Computed values

We ran DD-r²SCANH on MgTe in F-43m and found that its computed direct band gap is 3.934 eV. In experiments on MgTe (F-43m), the band gap is 3.6 eV.